First-principles data

Within vdW-DF3-opt2, rock-salt LaS (space group Fm-3m) is found to have a lattice constant a of 5.841 angstrom. Experiment gives it a = 5.788 Å (diffraction). Within HSE06+D3, Reuss's bound, as under hydrostatic pressure, rhodochrosite (MnCO3) (space group R-3c) (remark: D3 may have made this false) is found to have an incompressibility of 110 GPa. Experiment gives it a bulk modulus of 108 GPa (compression equation of state). CdEuGeSe4 (space group Ama2) was studied in HSE06+D3, where its computed band gap Eg equals 1.58 eV. In the lab, it shows a band gap of 2.25 eV. spinel Fe2MnO4 was studied in LAK, where its cell volume per atom equals 11.2 Å³ per atom. As measured, it has a volume of 10.96 Å³/atom (diffraction). FeMo2O8Rb (space group P-3m1) was studied in PBE (remark: the highest of several in any direction), where its zone-center LO phonon frequency equals 933 cm^-1. CdCeCsSe3 (space group Cmcm) was studied in HSE06+D3, where its lattice constant a equals 4.341 angstrom, its unit-cell parameter b equals 15.387 angstrom and its unit cell dimension c equals 11.298 angstrom. Experimentally, it has a = 4.388, b = 15.758, c = 11.424 Å (153 K, diffraction, on the paper's own axes). Within r²SCAN, B2 GdRh is found to have a longitudinal acoustic velocity (vL) of 3.81 km s⁻¹, a shear wave velocity of 1.77 km s⁻¹ and a Debye temperature of 217 K. As measured, it has a Debye temperature of 198 K (CsCl type, polycrystal, calorimetric, heat pulse calorimetry). Within vdW-DF-cx, Lu (space group P63/mmc) is found to have a longitudinal acoustic velocity (vL) of 3.04 km s⁻¹, a shear wave velocity of 1.83 km s⁻¹ and a Debye temperature of 200 K. Measurements on it find a longitudinal speed of sound of 2.765 km/s (293 K), a transverse speed of sound of 1.574 km/s (293 K) and a Debye temperature of 184 K (hcp, from elastic constants).